First-principles data

Crystal	Space group	Case	Theory	Remark	Result	observed
Ag3TiF7	R3m	+1% uniaxial strain along [11-20]	HSE12s	-	computed VBM–CBM gap 3.81 eV	-
ZrTi3Zn4	P4mm, #99	-	r2SCAN meta-GGA	-	enthalpy of formation -0.17 eV atom⁻¹	-
CdTiSeO6	P312, #149	-	HSE06 hybrid DFT	-	wavenumber of the lowest-lying optical phonon at the Brillouin zone centre (negative if imaginary) 90.63 1/cm	-
B3N2P	I-4m2	-	r2SCANh	-	computed VBM–CBM gap 2.26 eV	-
CuAlGe	F-43m, #216	-	r2SCAN meta-GGA	-	atomic volume 16.6 A^3/atom	-
Mg3PtPd2	P4/mmm	-	MACE-MPA-0 (machine-learned potential)	doubtful: it relaxed to a cell whose proportions differ from the given one's by over 8%	wavenumber of the lowest-lying optical phonon at the Brillouin zone centre (negative if imaginary) 77.72 1/cm	-
WAlO4	C2/m	-1% biaxial strain in the (001) plane	r2SCAN meta-GGA	-	atomic volume 9.8 A^3/atom	unstrained WAlO4 (C2/m): volume = 9.78 Å³/atom (diffraction)
BiGaWO6	P312, #149	-	PET-OMat-S (machine-learned potential)	-	wavenumber of the lowest-lying optical phonon at the Brillouin zone centre (negative if imaginary) 57.88 1/cm	-
Zn2PbSeS3	Cm, #8	-	HSE06 hybrid DFT	-	mean distance between the lead site and the 4 closest atoms 2.535 Å	-
CaCu4Zn2	I4/mmm, #139	on the lattice of CaAg4Zn2	r2SCAN+SOC	-	DOS within ~0.2 eV of EF 0.330 states/eV per atom	-
palladium monogermanide (PdGe)	P213, #198	at 10 GPa	DFT (PBEsol)	-	atomic volume 14.5 A^3/atom	PdGe (Pnma) at ambient pressure: volume = 15.75 Å³/atom (diffraction)
Cd4SSeTe2	P-42m	-	DFT-LDA	without LO-TO splitting	ω_max(Γ) 252 1/cm	-
Mg3VO4	P2/c, #13	-2.4% biaxial strain in the (100) plane	HSE06 hybrid DFT	doubtful: two programs disagree under PBEsol	ΔE vs. the undeformed cell 13.44 meV per atom	-
Zn2Cd2SeTe3	C2	on the lattice of Zn2Cd2STe3	r2SCAN0	-	computed VBM–CBM gap 2.71 eV	-
Ba2AgP	R-3m, #166	on the lattice of Ba2AgAs	rSCAN	-	computed VBM–CBM gap 0.98 eV	-
ZnInGaSe3Te	P1, #1	-	r2SCAN+D3(BJ)	doubtful: it includes the strain energy of another functional's geometry	enthalpy of formation -0.67 eV atom⁻¹	-